| compound | symmetry | system | expt. | functional | remark | result |
|---|---|---|---|---|---|---|
| rutile TiO2 | P42/mnm | - | volume 10.39 Å³/atom (diffraction) | DFT-r2SCAN | - | average volume per atom 10.4 Å³ per atom |
| triclinic Mg$_8$Ni$_3$Mn$_2$O$_{13}$ | P1 | temperature: 300 | - | DFT-HSE06 | without scattering by spins | largest principal value of the lattice thermal conductivity tensor at 300 K (HSE06, phonon BTE) 13.40 W/m·K; κ$_L$,avg (300 K, isotopically pure, BTE, HSE06) 12.43 W/m·K; BTE-calculated a-axis lattice thermal conductivity κ$_L$ at T = 300 K at the HSE06 level 11.69 W/m·K; κ$_{lat}$ along the b axis at 300 K from the phonon Boltzmann equation in HSE06 13.31 W/m·K; lattice part of the thermal conductivity parallel to c at 300 K (Boltzmann transport theory, HSE06 hybrid DFT) 11.95 W/m·K |
| orthorhombic Sr$_2$AuSi$_3$ | Fddd | - | - | r2SCAN, with independent particles | - | film extinction coefficient at 365 nm 2.28; n$_{film}$(365 nm) 2.86 |
| tetragonal CaNd$_2$Te$_8$Se$_2$ | P$\bar{4}$m2 | - | - | vdW-DF3-opt2 | 4f levels left out | calculated bandgap energy 0.00 eV |
| tetragonal Ir$_2$Pd$_4$Ge | P4/mmm | - | - | DFT-r2SCAN | - | average volume per atom 15.4 Å³ per atom |
| LaCuW2O8 | P-1 | - | - | Boltzmann equation in r2SCAN | - | ratio of coherence conductivity κ$_c$ to total lattice thermal conductivity κ$_L$ at 300 K (BTE with the r2SCAN functional) 18.45 %; ratio of largest to smallest principal lattice thermal conductivity at 300 K from the phonon Boltzmann equation at the r²SCAN level 1.32; worst-direction phonon thermal conductivity k$_{ph}$ at 300 K (Boltzmann transport, r2SCAN) 1.49 W/m·K; ⟨Γ/ω⟩ (phonon BTE, r2SCAN, 300 K) 4.03 %; average κ$_L$ at 300 K (BTE, r2SCAN) 1.74 W/m·K |
| rhombohedral CaCo$_2$GeO$_6$ | R$\bar{3}$ | (2$\bar{1}$$\bar{1}$6) face, ISPIN = 1 | - | r2SCAN+rVV10 | - | ionisation energy 4.78 eV |
| tetragonal VMnCo$_2$Sb$_2$ | P$\bar{4}$m2 | - | - | DFT-r2SCAN | - | shear elastic modulus 68 GPa; modulus of elasticity 174 GPa |
| tetragonal Ti$_5$Si$_3$ | I4/mcm | spin-orbit: if heavy | - | DFT-r2SCAN | - | Allen–Dynes logarithmic average frequency 23.0 meV; intrinsic London penetration depth from r²SCAN, with any correction for spin-orbit coupling 96 nm; r2SCAN superconducting coherence length in the clean limit, including any spin-orbit correction 1397 nm; electron–phonon coupling constant times mean square phonon energy (r2SCAN, including any spin–orbit correction) 256 meV² |
| triclinic K$_2$GeH$_2$ | P$\bar{1}$ | - | - | DFT-r2SCAN | - | ΔR between polarizations at 555 nm 11 points |
| scheelite-type RbTcO$_4$ | I4$_1$/a | - | - | DFT-HSE06 | - | calculated smallest direct band-gap energy E$_g$,dir 4.93 eV |
| rhombohedral Cu$_3$ZnRe$_6$AsTe$_3$S$_7$ | R3c | - | - | r2SCAN with the gap of HSE06, with independent particles | - | maximum principal index of refraction at λ = 1310 nm 3.42 |
| rhombohedral Tl$_2$InSbSe$_4$ | R$\bar{3}$m | - | - | DFT-r2SCAN | - | shear elastic modulus 21 GPa; modulus of elasticity 54 GPa |
| cubic Lu$_4$C$_3$ | I$\bar{4}$3d | - | - | DFT-HSE06 | - | calculated smallest direct band-gap energy E$_g$,dir 1.26 eV; ρ 10.95 g/cm3 |
| BaCaMgTe3 | Cmcm | - | - | DFT-r2SCAN | - | formation enthalpy -1.67 eV/atom |
| rhombohedral KBa$_7$Fe$_2$Ti$_3$Nb$_3$O$_{24}$ | R3m | - | - | r2SCAN+U | - | incompressibility 136 GPa |
| Sr4Bi3Br | Pm-3m | - | - | r2SCAN+rVV10 | - | formation enthalpy -1.21 eV/atom |
| cubic CaNd$_3$Te$_4$ | Pm$\bar{3}$m | - | - | DFT-r2SCAN | - | ΔR between polarizations at 555 nm 0 points |
| Pd4Ag3Zn | P4/mmm | - | - | DFT-r2SCAN | - | net magnetic moment μ 0.00 Bohr magnetons per atom |
| hexagonal LiC$_8$ | P6/mmm | - | - | DFT-r2SCAN | - | room-temperature resistivity 3.7 μΩ·cm |
| orthorhombic IrSbSe | Pmn2$_1$ | - | - | DFT-r2SCAN | - | shear elastic modulus 78 GPa; modulus of elasticity 196 GPa |
| cubic Ba$_2$OsH$_6$ | Fm$\bar{3}$m | (111) face | - | DFT-r2SCAN | - | ionisation energy 2.64 eV |
| rhombohedral Li$_2$LuCu$_2$Te$_4$ | R$\bar{3}$m | - | - | r2SCAN+D4 | - | calculated bandgap energy 0.00 eV |
| orthorhombic CsHoCoSe$_3$ | Cmcm | - | - | r2SCAN+rVV10 | - | average volume per atom 29.0 Å³ per atom |
| orthorhombic H$_2$O | Cmc2$_1$ | - | - | optB86b-vdW | - | net magnetic moment μ 0.00 Bohr magnetons per atom |
| LiCuAl4 | P4/mmm | (113) surface | - | DFT-r2SCAN | - | surface energy σ 1.09 J/m^2 |
| RbK3Mg2Sb2 | P4mm | - | - | DFT-r2SCAN | the magnetic order is undecided | highest magnetic moment on any atom 0.05 μ_B; saturation magnetisation μ_0M_s 0.00 T; absolute spin polarisation at the Fermi level 2 % |
| Ba3Be4Si4B4O21 | Pmn21 | - | - | DFT-r2SCAN | without LO-TO splitting | maximum zone-center phonon frequency (no LO-TO splitting) 1224 1/cm |
| Sr4Ag2HgCd3V6O24 | C2/c | - | - | DFT-r2SCAN | - | shear elastic modulus 31 GPa; modulus of elasticity 85 GPa |
| Pb4Sn2TaSbO13 | C2 | (111) surface | - | DFT-r2SCAN | may be polar | surface energy σ 0.99 J/m^2 |
| monoclinic IrSiSe | P2$_1$/c | (100) face | - | DFT-r2SCAN | - | surface energy σ 0.78 J/m^2 |
| monoclinic Zn$_2$Mn$_2$GeO$_8$ | C2/m | - | - | DFT-r2SCAN | - | incompressibility 167 GPa |